Computed values

| Crystal | Symmetry | System | measured | Theory | Remark | Result |
|---|---|---|---|---|---|---|
| orthorhombic Ag2SnTeS2 | Imm2 | - | - | Boltzmann equation in r²SCAN | - | mean relative phonon linewidth at room temperature (r2SCAN) 9.6 % |
| LaPdHg | P-62m | - | - | DFT (r2SCAN) | - | enthalpy of formation -0.79 eV per atom |
| Tb(CN2)F | Cmcm | - | - | DFT (r2SCAN) | - | bulk modulus B0 92 GPa |
| monoclinic Sr2Cu(OH)6 | P2_1/c | - | - | r²SCAN+U | - | bulk modulus B0 64 GPa |
| Mo | Im-3m | - | - | DFT (r2SCAN) | - | r2SCAN London penetration depth λL in the clean limit, including any SOC correction 27 nm; intrinsic coherence length ξ0 (r²SCAN, SOC-corrected where applicable) 1273 nm; λ × mean-squared phonon energy 245 meV²; logarithmic moment ω_log of the Eliashberg spectral function at the r2SCAN level, after any spin-orbit correction 22.8 meV |
| perovskite DyInO3 | - | - | - | hybrid DFT (HSE06) | 4f levels left out | computed Eg 4.25 eV |
| TlGaO2 | Ima2 | - | - | strained cells' stresses (r²SCAN) | - | longitudinal modulus used as AMSET input 100 GPa |
| hexagonal Hf2Sn | P6_3/mmc | (11-20)-oriented surface | - | DFT (r2SCAN) | - | electron work function 4.15 eV |
| monoclinic Hg2WO4 | C2/c | - | - | r²SCAN+U | - | net magnetization 0.00 μ_B/atom |
| cubic MgPt7 | Fm-3m | - | - | r²SCAN+rVV10 | - | volume 15.0 Å³/atom |
| rhombohedral GaAlAsP | R3m | - | - | strained cells' levels (r²SCAN, without spin-orbit coupling) | - | deformation potential E_def of the valence band 3.3 eV |
| trigonal TbAu2TlAs2 | P-3m1 | - | - | r²SCAN, with independent particles | - | film extinction coefficient at 365 nm 2.21; n (film, λ = 365 nm) 2.60 |
| rhombohedral Mg4Pd3Cu | R-3m | - | - | DFT (r2SCAN) | - | enthalpy of formation -0.55 eV per atom |
| SiSe | P21/c | - | - | hybrid DFT (HSE06) | - | computed Eg 1.00 eV |
| ilmenite-type KSbO3 | - | - | - | r²SCANh | - | electronic contribution to the dielectric constant 2.92; frequency of the softest optical mode at the Brillouin-zone center 133 cm^-1; maximum zone-center phonon frequency with LO-TO splitting 689 cm^-1 |
| orthorhombic BaZnCl4 | Pnna | - | - | a calculation of effective masses (r²SCAN on HSE06's structure, without spin-orbit coupling) | - | splitting between the top two valence bands at the VBM 0.04 eV |
| PbS | Pnma | - | - | r²SCAN+rVV10 | - | net magnetization 0.00 μ_B/atom |
| rhombohedral MnIr2Al4 | R-3m | - | - | DFT (r2SCAN) | - | maximum magnetic moment on an individual atom 3.51 μ_B; saturation magnetic polarisation Js 0.37 T; magnitude of the spin polarisation of the Fermi-level density of states 29 %; energy change from FM to the most stable non-FM ordering 10 meV per magnetic atom |
| Ca6Bi3O | Cmc21 | - | - | r²SCAN+rVV10 | - | middle principal plasma frequency normalised by the highest 0.60; solar absorptance of a flat surface 71 %; visible light transmittance of a film 10 nm thick 46 %; LSPR quality factor −ε′/ε″ (λ = 633 nm) 0.00; reflectance at 633 nm 31 %; difference in %R between polarizations (λ = 633 nm) 5 points |
| TaOs2 | I41/amd | - | - | DFT (r2SCAN) | - | mass density 20.32 g/cc; energy above the convex hull of competing phases 37 meV per atom; atomization energy per atom 8.29 eV per atom; density of states at the Fermi level 0.68 per eV per atom |
| MgTe | F-43m | - | - | r²SCAN, for one domain at 0 K | - | unsigned longitudinal piezoelectric modulus d in the c direction 0.0 pC/N |
| cubic HgMn2Te4 | Fd-3m | (311)-oriented surface | - | DFT (r2SCAN) | - | surface energy 0.30 J/m2 |
| LiCoN | Pnma | - | - | DFT (r2SCAN) | - | maximum magnetic moment on an individual atom 1.39 μ_B; saturation magnetic polarisation Js 0.00 T; energy change from FM to the most stable non-FM ordering -55 meV per magnetic atom |
| monoclinic Sr2PdIn3 | Cm | temperature: 800 | - | PET-MAD | - | CTE anisotropy Δα (max − min over a, b and c) between 300 K and 800 K, from MD using a universal MLIP 17.2 ppm/K |
| orthorhombic Fe2CoAl | Immm | (010)-oriented surface | - | DFT (r2SCAN) | - | electron work function 4.90 eV |
| cubic K3OI | Pm-3m | - | - | r²SCAN, quasi-harmonic to first order | - | average linear CTE at room temperature (r2SCAN) 29.7 ppm/K; mode-averaged Grüneisen parameter at room temperature calculated with the r²SCAN functional 1.42; r2SCAN thermal pressure coefficient at room temperature 1.88 MPa/K |
| Ba6Y2Fe4O15 | P2/c | - | - | r²SCAN+U | - | maximum magnetic moment on an individual atom 3.74 μ_B; saturation magnetic polarisation Js 0.00 T; energy change from FM to the most stable non-FM ordering -59 meV per magnetic atom |
| tetragonal BaCaZr2O6 | I4mm | - | - | hybrid DFT (HSE06) | - | electronic contribution to the dielectric constant 3.99; frequency of the softest optical mode at the Brillouin-zone center -130 cm^-1; maximum zone-center phonon frequency with LO-TO splitting 829 cm^-1 |
| TiNbAl2Ge2 | Amm2 | spin-orbit: if heavy | - | DFT (r2SCAN) | - | phonon-limited resistivity along the most conductive direction at room temperature 19.29 uOhm cm; ratio of the resistivity along the least conductive direction to that along the most conductive 2.77; electrical resistivity due to phonon scattering at 77 K in the Ziman approximation, using r2SCAN with any correction for spin-orbit interaction 3.71 uOhm cm; r2SCAN phonon-limited temperature coefficient of resistivity α at room temperature with any correction for spin-orbit coupling 0.383 % per K; electron transport relaxation time τtr at room temperature (Drude model, r2SCAN, incl. any SOC correction) 14.6 fs; r²SCAN intraband plasma frequency with spin-orbit coupling correction, if any 3.34 eV |
| Ca3Cu2Al7 | R-3m | - | - | DFT (r2SCAN) | - | middle principal plasma frequency normalised by the highest 1; solar absorptance of a flat surface 35 %; visible light transmittance of a film 10 nm thick 21.4 %; LSPR quality factor −ε′/ε″ (λ = 555 nm) 0.33; reflectance at 555 nm 60 %; difference in %R between polarizations (λ = 555 nm) 1 points |
| CsCl-type FeCo | - | - | - | r²SCAN+rVV10 | - | enthalpy of formation -0.22 eV per atom |
| orthorhombic SbF3 | Ama2 | - | optical gap = 4.3 eV (UV-vis-NIR absorption edge) | hybrid DFT (HSE06) | - | computed Eg 5.82 eV |